First-principles data

TaMoC2 (space group P-6m2), (11-20) face, 5.9 Å slab by r2SCAN meta-GGA → computed band gap 0.00 eV
H16As3PF4 (space group Cm) by HSE06@PBE → computed band gap 5.97 eV
ScBSO2 (space group Cc) by B3LYP → computed band gap 4.74 eV
CsGaSe3 (space group P21/c), (010) face, 19.2 Å slab by PBE0@PBE → computed band gap 3.52 eV [measured: CsGaSe3 (P21/c): optical gap = 2.17 eV (at an unstated temperature, by diffuse reflectance, on a powder)]
ordered W0.5Mo0.5TeS, free-standing 2D crystal by PW91 → computed band gap 1.28 eV
InAuNiSn (space group P3m1), (11-20) face, 8.3 Å slab by r2SCAN meta-GGA → computed band gap 0.00 eV
ZrCl (space group R-3m), sheet, 2 layers by PBE+D3(BJ) → computed band gap 0.00 eV
cubic perovskite CsCdCl3 by r2SCAN meta-GGA → computed band gap 2.37 eV [measured: CsCdCl3 (P63/mmc): optical gap = 4.75 eV (optical absorption)]
C11b Zr2Pd, (100) face, 5.0 Å slab by WC → computed band gap 0.00 eV
ordered Ge0.5Sn0.25Si0.25O2 (space group Immm) by PBE+D3 → computed band gap 1.97 eV
rutile TiO2 (space group P42/mnm), (110) face, 9.9 Å slab by DFT (PBE) → computed band gap 1.37 eV [measured: bulk TiO2 (rutile, P42/mnm): band gap = 3.05 eV (298 K)]
Cs3Rb3Cl3IBr2 (space group Cmm2), (100) face, 8.7 Å slab by DFT (PBEsol) → computed band gap 3.69 eV